Calculated properties

Sr2BiAlSe5 [Cmc21] / r²SCAN+SOC / electronic band gap at the r2SCAN+SOC level 1.53 eV
SrMgAsI [R-3m] / r²SCAN+SOC / electronic band gap at the r2SCAN+SOC level 2.06 eV
C16H18N2 [P-1] / r²SCAN+SOC / electronic band gap at the r2SCAN+SOC level 2.04 eV
Ba2SnBi2 [Cmc21] / r²SCAN+SOC / electronic band gap at the r2SCAN+SOC level 0.00 eV
C8HCsN4O2 [P-1] / r²SCAN+SOC / electronic band gap at the r2SCAN+SOC level 1.77 eV
Rb4AgAuAs2 [C2/m] / r²SCAN+SOC / electronic band gap at the r2SCAN+SOC level 1.29 eV
MgGa2Cl8 [C2/c] / r²SCAN+SOC / electronic band gap at the r2SCAN+SOC level 4.71 eV
Ba3In2O5Te [P4/mmm] / r²SCAN+SOC / electronic band gap at the r2SCAN+SOC level 0.00 eV
xenotime yttrium phosphate / r²SCAN+SOC / electronic band gap at the r2SCAN+SOC level 6.59 eV; vs expt.: optical gap = 8.55 eV (powder, 7 K, exciton peak in VUV luminescence excitation spectrum)
C32H28CaO14PbS4 [C2/m] / r²SCAN+SOC / electronic band gap at the r2SCAN+SOC level 2.62 eV
Mg3Nb6O11 [P-3m1] / r²SCAN+SOC / electronic band gap at the r2SCAN+SOC level 0.47 eV
AgTaO2F2 [P2_1/m] / r²SCAN+SOC / electronic band gap at the r2SCAN+SOC level 2.95 eV